First-principles data

compound & symmetry & system & functional & remark & E_form [eV/atom] & measured \\
\hline
CuTe & Fm-3m, no. 225 & - & GGA-PBE & - & 0.02 & CuTe (Pmmn): formation enthalpy = -23.6 kJ/mol (powder, 298 K, emf) \\
MgO6Zn5 & P3m1, no. 156 & - & GGA-PBEsol & - & -1.67 & - \\
cubic perovskite BaO3Zr & - & input structure in space group R3m & LDA & - & -3.68 & formation enthalpy = -1780 kJ/mol (298 K, Barin's thermochemical tables) \\
Pb2BiNbO6 & P4/mmm & - & GGA-PBE & doubtful: it includes the strain energy of another functional's geometry & -1.43 & - \\
Ba4CdO5 & I4/mmm, no. 139 & - & WC & - & -2.47 & - \\
Pt3SSe7V & P3m1, no. 156 & - & r2SCAN+D3(BJ)-ATM & doubtful: it includes the strain energy of another functional's geometry & -0.55 & - \\
GaN4ScY2 & P4mm, no. 99 & - & GGA-PBEsol & - & -1.39 & - \\
GeSiTaV & Pmm2, no. 25 & - & BLYP & - & 0.02 & - \\
BaH6Pb & R-3m, no. 166 & - & SevenNet-0 (machine-learned potential) & - & 0.02 & - \\
Ge2MgO5Pb & P3m1, no. 156 & - & r²SCAN & doubtful: it includes the strain energy of another functional's geometry & -1.11 & - \\
S5SeSn2Zr & P3m1, no. 156 & - & PET-MAD-S 1.6 (machine-learned potential) & doubtful: it includes the strain energy of another functional's geometry & -0.92 & - \\
FeNi2Pt & Pmm2, no. 25 & - & optB86b-vdW & doubtful: it includes the strain energy of another functional's geometry & -0.12 & - \\
Fe2CoPd & P4/mmm & - & GGA-PBEsol & - & 0.06 & - \\
Sr2ZrHfO6 & P4/mcc & - & PW91 & doubtful: it includes the strain energy of another functional's geometry & -3.44 & - \\
InAlSe3 & P63/mmc & - & SevenNet-l3i5 (machine-learned potential) & - & -0.55 & - \\
AlGaInP3 & P3m1, no. 156 & - & PET-OMat-S (machine-learned potential) & - & -0.40 & - \\